Zn3Mo2O9 (P21/m), W substituting for Zn (site 2 of 3), 1 in 6 by r²SCAN (remark: doubtful: two programs disagree under PBEsol) -> largest on-site spin moment 1.586 μB
tetragonal perovskite RuSrO3 (I4/mcm) by HSE12s -> largest on-site spin moment 1.319 μB [lab value: RuSrO3 (Pnma): ordered moment = 1.4 μB (for Ru, neutron powder diffraction)]
uranium oxide U3O8 (Cmmm), (1 0 0) face, 3.5 Å film by HSE06 -> largest on-site spin moment 0.849 μB
copper nickel oxide Cu3NiO4 (Fmmm) by HSE06 -> largest on-site spin moment 0.737 μB, formation energy referenced to the P42/mmc phases of CuO and NiO -240.1 meV atom⁻¹
tetragonal WO3 (P4/ncc), W-site Ni, 12.5% Ni by PBEsol+U (remark: doubtful: the cells may differ in a second way, such as a distortion that only some of them made, so their differences needn't come from the stated change) -> largest on-site spin moment 0.143 μB
manganese iron titanium oxide MnFeTi3O8 (Cm) by r²SCAN (remark: not the ground state) -> largest on-site spin moment 4.494 μB
gadolinium chloride Gd2Cl3 (C2/m) by GGA-PBEsol -> largest on-site spin moment 6.910 μB [lab value: Gd2Cl3 (phase not stated): ordered moment = 5.5 μB (single crystal, for Gd, Gd1 site (octahedra bases), not saturated at 14.5 K, neutron diffraction)]
SrGeV2O8 (P-3), neutral O vacancy defect (1-fold site), 36-atom cell by r²SCAN (remark: doubtful) -> largest on-site spin moment 1.066 μB